{"formula": "gamma′-trinickel aluminide", "sg": "Pm-3m", "xc": "PBEsol+SOC", "density of states within about 0.4 eV of the Fermi level [states/eV per atom]": 0.978, "largest spin moment on one atom [μB]": 0.237, "largest orbital moment on one atom, in size [μB]": 0.015, "experimental value": "ordered moment 0.075 μB (cubic Cu3Au type (L1_2), for Ni, magnetisation)"}
{"formula": "AgCuBiO4", "sg": "Imma", "xc": "HSE", "density of states within about 0.4 eV of the Fermi level [states/eV per atom]": 0.155, "spin polarisation near the Fermi level [%]": 14.26, "largest spin moment on one atom [μB]": 0.731}
{"formula": "VNi3Se4", "sg": "P-43m", "xc": "BEEF-vdW", "density of states within about 0.4 eV of the Fermi level [states/eV per atom]": 0.864}
{"formula": "Y8GaSe4S3", "sg": "R-3m", "case": "I_Se defect (site 2 of 2), 1 in 8", "xc": "HSE", "density of states within about 0.4 eV of the Fermi level [states/eV per atom]": 0.298}
{"formula": "Mn2Al", "sg": "I4/mmm", "case": "Re_Mn defect, 1 in 18", "xc": "GGA-PBEsol", "density of states within about 0.4 eV of the Fermi level [states/eV per atom]": 0.781}
{"formula": "In5AlAs6", "sg": "P-1", "xc": "GGA-PBEsol", "density of states within about 0.4 eV of the Fermi level [states/eV per atom]": 0.485}
{"formula": "Nb2NiAl3", "sg": "P63/mmc", "case": "neutral V_Al defect, 36-atom cell", "xc": "HSE", "density of states within about 0.4 eV of the Fermi level [states/eV per atom]": 0.412}
{"formula": "Sc5BiTe4", "sg": "Immm", "xc": "r²SCAN", "density of states within about 0.4 eV of the Fermi level [states/eV per atom]": 0.724}
{"formula": "Cr3Se4", "sg": "P-1", "case": "neutral V_Se defect (4-fold site), 28-atom cell", "xc": "r²SCAN", "density of states within about 0.4 eV of the Fermi level [states/eV per atom]": 0.335, "net spin moment of the cell [μB]": 0.054, "largest spin moment on one atom [μB]": 3.258}
{"formula": "Ta2MoSi2C5", "sg": "P3m1", "xc": "r²SCAN", "density of states within about 0.4 eV of the Fermi level [states/eV per atom]": 0.408}
{"formula": "LaYOs4", "sg": "F-43m", "case": "Sr_Y defect, 1 in 4", "xc": "HSE", "density of states within about 0.4 eV of the Fermi level [states/eV per atom]": 0.782}
{"formula": "La6GeBi2Te3", "sg": "C2/m", "xc": "HSE", "density of states within about 0.4 eV of the Fermi level [states/eV per atom]": 0.311}
{"formula": "Ti3AlN2 MAX phase", "case": "Mn_Ti defect (6-fold site), 1 in 24", "xc": "GGA-PBEsol", "density of states within about 0.4 eV of the Fermi level [states/eV per atom]": 0.469, "spin polarisation near the Fermi level [%]": 3.12, "net spin moment of the cell [μB]": 2.348, "largest spin moment on one atom [μB]": 2.654}
{"formula": "Y8CuSe7", "sg": "I4/mmm", "xc": "DFT-LDA", "density of states within about 0.4 eV of the Fermi level [states/eV per atom]": 0.489}
{"formula": "La5In3", "sg": "C2/c", "xc": "r2SCAN+SOC", "density of states within about 0.4 eV of the Fermi level [states/eV per atom]": 1.013}
{"formula": "CoIn5", "sg": "I4/mcm", "xc": "GGA-PBEsol", "density of states within about 0.4 eV of the Fermi level [states/eV per atom]": 0.525}
{"formula": "Ti4P3", "sg": "I-43d", "case": "S_P defect, 1 in 12", "xc": "DFT-LDA", "density of states within about 0.4 eV of the Fermi level [states/eV per atom]": 0.742}
{"formula": "ZrTa2N4", "sg": "Cmcm", "case": "As substituting for N (next to 4 Ta), 4.17% As", "xc": "GGA-PBEsol", "remark": "doubtful: the cells may differ in a second way, such as a distortion that only some of them made, so their differences needn't come from the stated change", "density of states within about 0.4 eV of the Fermi level [states/eV per atom]": 0.288}
{"formula": "Ni3Fe", "sg": "P4/nmm", "xc": "GGA-PBEsol", "density of states within about 0.4 eV of the Fermi level [states/eV per atom]": 1.315, "spin polarisation near the Fermi level [%]": -44.94, "largest spin moment on one atom [μB]": 2.405, "experimental value": "Ni3Fe (Pm-3m): ordered moment 2.75 μB (for Fe, neutron diffraction)"}
{"formula": "C54 titanium disilicide", "case": "Pb_Ti defect, 1 in 12", "xc": "r²SCAN", "density of states within about 0.4 eV of the Fermi level [states/eV per atom]": 0.366}
{"formula": "Mg2NiSi", "sg": "P63/mmc", "xc": "DFT-LDA", "density of states within about 0.4 eV of the Fermi level [states/eV per atom]": 0.303}
{"formula": "Ca2LaAl9", "sg": "C2/m", "case": "neutral La_i defect, 36-atom cell", "xc": "GAM", "density of states within about 0.4 eV of the Fermi level [states/eV per atom]": 0.477}
{"formula": "Co3Al3Si", "sg": "R-3m", "xc": "GGA-PBEsol", "density of states within about 0.4 eV of the Fermi level [states/eV per atom]": 0.562, "spin polarisation near the Fermi level [%]": -0.43, "largest spin moment on one atom [μB]": 0.292}
{"formula": "Zr3AlC2 MAX phase", "case": "O_C defect, 6.25% O", "xc": "GGA-PBEsol", "density of states within about 0.4 eV of the Fermi level [states/eV per atom]": 0.306}
{"formula": "D019 Ti3In", "case": "Zr_In defect, 16.7% Zr", "xc": "GGA-PBEsol", "density of states within about 0.4 eV of the Fermi level [states/eV per atom]": 1.241}
{"formula": "Co (cobalt metal)", "sg": "Fm-3m", "xc": "DFT-LDA", "density of states within about 0.4 eV of the Fermi level [states/eV per atom]": 1.273, "spin polarisation near the Fermi level [%]": -56.05, "largest spin moment on one atom [μB]": 1.621, "experimental value": "Co (cubic close-packed (fcc), nanocrystalline, Fm-3m): ordered moment 1.8 μB (film, 21.6 nm, for Co, 300 K, SQUID magnetometry)"}
{"formula": "ZrCo2P2", "sg": "Fmmm", "xc": "r²SCAN", "density of states within about 0.4 eV of the Fermi level [states/eV per atom]": 0.349, "spin polarisation near the Fermi level [%]": -9.75, "largest spin moment on one atom [μB]": 0.692}
{"formula": "AuGa2Se4", "sg": "P-42m", "case": "neutral Ga_i defect, 28-atom cell", "xc": "MS-PBEl", "density of states within about 0.4 eV of the Fermi level [states/eV per atom]": 0.239}
{"formula": "Sr2AgCu3Sb4", "sg": "P-4m2", "case": "neutral V_Sr defect, 40-atom cell", "xc": "HSE03", "density of states within about 0.4 eV of the Fermi level [states/eV per atom]": 0.311}
{"formula": "PuI3 (plutonium(III) iodide)", "sg": "Cmcm", "case": "neutral V_Pu defect, 24-atom cell", "xc": "rVV10", "remark": "doubtful", "density of states within about 0.4 eV of the Fermi level [states/eV per atom]": 1.273, "spin polarisation near the Fermi level [%]": 81.59}
{"formula": "BaAg4As2", "sg": "P42/mnm", "xc": "r²SCAN", "density of states within about 0.4 eV of the Fermi level [states/eV per atom]": 0.193}
{"formula": "Co2Al5", "sg": "P63/mmc", "case": "Ga_Al defect (next to 10 Al and 3 Co), 1 in 20", "xc": "r²SCAN", "density of states within about 0.4 eV of the Fermi level [states/eV per atom]": 0.254}